According to PET-MAD-S 1.6+D3(BJ) (machine-learned potential), 2H-tungsten diselenide (+3% biaxial strain in the (0001) plane) has a lowest optical phonon at the zone centre (negative if imaginary) of 12.95 cm⁻¹. According to DFT (PBEsol), tetragonal Mg2GeSiN4 (I-4) (at 2.5 GPa) has a lowest optical phonon at the zone centre (negative if imaginary) of 267.9 cm⁻¹, a mean electronic relative permittivity of 4.734, a long-wavelength refractive index (mean over directions) of 2.176 and a birefringence (extraordinary less ordinary index) of 0.085. According to r2SCAN+D3(BJ), tetragonal ordered Na2S0.5Se0.5 (P4/mmm) has a lowest optical phonon at the zone centre (negative if imaginary) of 124.6 cm⁻¹. According to DFT (PBEsol), TiMoRu2 (P4/mmm) has a lowest optical phonon at the zone centre (negative if imaginary) of 133.5 cm⁻¹. According to PBE+D3, rhombohedral ordered AlP0.4As0.6 (R3m) has a lowest optical phonon at the zone centre (negative if imaginary) of 55.18 cm⁻¹. According to PET-OMat-S (machine-learned potential), trigonal CoNiSn intermetallic (P3m1) has a lowest optical phonon at the zone centre (negative if imaginary) of 58.13 cm⁻¹. In the lab, unstrained BiB3O6 (C2) shows a refractive index of 1.919 (single crystal, greatest principal value). In the lab, unstrained BiB3O6 (monoclinic, C2) shows an electronic permittivity of 2.9 (single crystal, along b, 300 K, polarized IR reflectivity). At the DFT (PBEsol) level, BIBO (bismuth triborate) (-0.8% uniaxial strain along [001]) shows a lowest optical phonon at the zone centre (negative if imaginary) of 128.7 cm⁻¹, a mean electronic relative permittivity of 3.513 and a long-wavelength refractive index (mean over directions) of 1.874. According to MACE-MPA-0 (machine-learned potential), BaWSb2 (I4/mmm) has a lowest optical phonon at the zone centre (negative if imaginary) of -82.97 cm⁻¹. At the DFT (PBEsol) level, cubic perovskite calcium titanate (remark: doubtful) shows a lowest optical phonon at the zone centre (negative if imaginary) of -136.1 cm⁻¹. At the DFT (PBEsol) level, Pb4S2SeTe (P3m1) shows a lowest optical phonon at the zone centre (negative if imaginary) of 21.58 cm⁻¹. According to DFT (PBEsol), monoclinic ordered Mg0.25Zn0.75O (Cm) (+1.2% biaxial strain in the (100) plane) has a lowest optical phonon at the zone centre (negative if imaginary) of 101.0 cm⁻¹. At the PET-MAD-S 1.6 (machine-learned potential) level, cubic palladium monosilicide (P2_13) shows a lowest optical phonon at the zone centre (negative if imaginary) of 90.49 cm⁻¹. At the PET-OMat-S (machine-learned potential) level, Mn3CoNi2P3 (Amm2) shows a lowest optical phonon at the zone centre (negative if imaginary) of 139.8 cm⁻¹. According to DFT (PBE), tetragonal TiSi2C3 (I-4m2) (+2% biaxial strain in the (001) plane, other dimensions held) has a lowest optical phonon at the zone centre (negative if imaginary) of 219.4 cm⁻¹. At the DFT (PBE) level, Ni3HgO4 (Pm-3n) shows a lowest optical phonon at the zone centre (negative if imaginary) of 105.5 cm⁻¹. At the PBE+D3(BJ) level, hexagonal ordered GaTe0.5Se0.5 (P-6m2) (at 4 GPa) shows a lowest optical phonon at the zone centre (negative if imaginary) of 32.99 cm⁻¹.